{"compound": "TiSe3 (titanium triselenide)", "space_group": "P21/m, monoclinic", "method": "r2SCAN+D4", "volume [Å³ per atom]": 21.9}
{"compound": "Mn2Ni", "space_group": "Immm, orthorhombic", "method": "r2SCAN+rVV10", "magnetic moment [μB per atom]": 0.00}
{"compound": "AgScSe2", "space_group": "P-3m1, trigonal", "method": "derived from a search for surface states (r2SCAN)", "share of the crystal's semilocal gap that the face keeps [%]": 100}
{"compound": "Sr2ZrSn(BO3)4", "space_group": "R-3", "method": "DFT-HSE06", "magnetic moment [μB per atom]": 0.00}
{"compound": "Zr10In3Sb3", "space_group": "Fmm2, orthorhombic", "system": "(113) facet", "method": "DFT-r2SCAN", "surface energy [J/m²]": 1.60}
{"compound": "Sr2BN2I", "space_group": "P21/m", "experimental value": "volume = 23.97 Å³/atom (diffraction)", "method": "DFT-r2SCAN", "volume [Å³ per atom]": 24.1}
{"compound": "HfMn2Ga5", "space_group": "I4/mmm", "method": "DFT-r2SCAN", "remark": "the magnetic order is undecided", "largest atomic moment [μB]": 3.24, "magnetisation [T]": 0.58, "size of the spin polarisation at Fermi level [%]": 23, "lead of parallel spins over the best other order [meV per magnetic atom]": 2}
{"compound": "C4H6O5N6", "space_group": "P21, monoclinic", "method": "r2SCAN+rVV10", "bulk modulus [GPa]": 15}
{"compound": "CaCrF4", "space_group": "I4/mcm, tetragonal", "method": "DFT-r2SCAN", "remark": "the magnetic order is undecided", "largest atomic moment [μB]": 3.06, "magnetisation [T]": 0.60, "lead of parallel spins over the best other order [meV per magnetic atom]": 0.0}
{"compound": "KGaSi2S6", "space_group": "P1, triclinic", "method": "DFT-HSE06", "calculated band gap [eV]": 4.41}
{"compound": "Ag2GeSeS2", "space_group": "Cmc21, orthorhombic", "method": "DFT-PBEsol", "mean surface energy of the equilibrium shape [J/m²]": 0.25, "share of the equilibrium shape on its main form of face [%]": 38, "flatness of the equilibrium shape": 1.3, "formation energy of a 5 nm particle [eV per atom]": -0.155}
{"compound": "ordered CdSn0.5Si0.5As2", "space_group": "I-4, tetragonal", "system": "Li replacing Cd", "method": "the study of a defect (r2SCAN+rVV10, against HSE06's band edges)", "defect's formation energy in mid-gap, under the growth that favours it [eV]": 0.35, "defect's formation energy in mid-gap on its cheapest site, under the growth that favours it [eV]": 0.35}
{"compound": "ordered Al2CSe0.5S0.5", "space_group": "I-4, tetragonal", "system": "Sb replacing Se", "method": "the study of a defect (r2SCAN, against HSE06's band edges)", "defect's formation energy in mid-gap, under the growth that favours it [eV]": 2.56}
{"compound": "Cd2ZnO3", "space_group": "Imm2", "method": "DFT-HSE06", "calculated least direct gap [eV]": 1.27, "calculated band gap with spin-orbit coupling [eV]": 1.27, "density [g/cm³]": 6.37, "energy above competing phases [meV/atom]": 40}
{"compound": "CaNiIn2", "space_group": "Cmcm, orthorhombic", "method": "r2SCAN+rVV10", "volume [Å³ per atom]": 21.0}
{"compound": "half-Heusler yttrium platinum antimonide", "experimental value": "band gap = 0.16 eV (high-temperature resistivity)", "method": "DFT-HSE06", "calculated least direct gap [eV]": 0.89, "calculated band gap with spin-orbit coupling [eV]": 0.66}
{"compound": "rhombohedral dibismuth tritelluride", "space_group": "R-3m, rhombohedral", "system": "start: r²SCAN", "experimental value": "band gap = 0.15 eV (tellurobismuthite)", "method": "GW (G₀W₀@r2SCAN)", "calculated band gap [eV]": 0.73}
{"compound": "stillwellite-type LBGO", "space_group": "P31, trigonal", "method": "DFT-r2SCAN", "shear modulus [GPa]": 65, "Young's modulus [GPa]": 170}
{"compound": "Ti5Co3", "space_group": "P4/mmm, tetragonal", "method": "DFT-r2SCAN", "largest atomic moment [μB]": 1.36, "magnetisation [T]": 0.20, "size of the spin polarisation at Fermi level [%]": 18, "lead of parallel spins over the best other order [meV per magnetic atom]": 16}
{"compound": "Pr2NiGe3", "space_group": "P6/mmm, hexagonal", "method": "DFT-r2SCAN", "mean energy of a set of vacancies [eV]": 1.85}
{"compound": "NiIr3Si2", "space_group": "P21/m", "method": "DFT-r2SCAN", "spin polarisation of the current, negative for the minority spin [%]": 0.00, "lowest plasma frequency of any direction [eV]": 2.76, "highest plasma frequency of any direction [eV]": 3.27, "resistivity times mean free path [10⁻¹⁶ Ω m²]": 17.2, "resistivity times mean free path, along the best axis [10⁻¹⁶ Ω m²]": 15.0, "resistivity times mean free path, along the worst axis [10⁻¹⁶ Ω m²]": 19.0}
{"compound": "vasilite (Pd16S7)", "system": "(100) facet", "method": "DFT-r2SCAN", "surface energy [J/m²]": 1.13}
{"compound": "Sr3Ag2Ga9", "space_group": "Immm", "system": "(011) surface", "method": "DFT-r2SCAN", "work function [eV]": 3.69}
{"compound": "Pd4Si", "space_group": "Cmmm", "system": "(010) surface", "method": "DFT-r2SCAN", "work function [eV]": 4.80}
{"compound": "MgAu5", "space_group": "P-62m, hexagonal", "method": "DFT-r2SCAN", "formation energy [eV per atom]": -0.26}
{"compound": "MnGa7Al24N32", "space_group": "Cm, monoclinic", "method": "r2SCANh", "formation energy [eV per atom]": -1.38}
{"compound": "Sn5Te7", "space_group": "C2/m, monoclinic", "system": "(001) facet", "method": "r2SCAN+rVV10", "surface energy [J/m²]": 0.24}
{"compound": "ordered Ag2Mg0.875Zn0.125GeO4", "space_group": "I-4, tetragonal", "system": "(213) facet", "method": "DFT-r2SCAN", "remark": "perhaps lowered by a distortion", "surface energy [J/m²]": 0.97}
{"compound": "ordered ZnSe0.25S0.75", "space_group": "I-42m, tetragonal", "method": "DD-r2SCANH with spin-orbit coupling", "excess of the least direct gap over the band gap by DD-r2SCANH [eV]": 0.00}
{"compound": "LiCaSb", "space_group": "Pnma, orthorhombic", "method": "r2SCAN+rVV10", "magnetic moment [μB per atom]": 0.00}
{"compound": "BaCdAl4O8", "space_group": "Imm2, orthorhombic", "method": "DFT-HSE06", "volume [Å³ per atom]": 12.9}
{"compound": "titanium aluminium carbide 312 MAX phase", "system": "dilute Ge dopant", "method": "DFT-r2SCAN", "heat of solution of Ge on C's site [eV]": 2.06, "heat of solution of Ge on C's site at saturation [eV]": 3.45, "change of volume by one atom of Ge on C's site [Å³]": 14.0}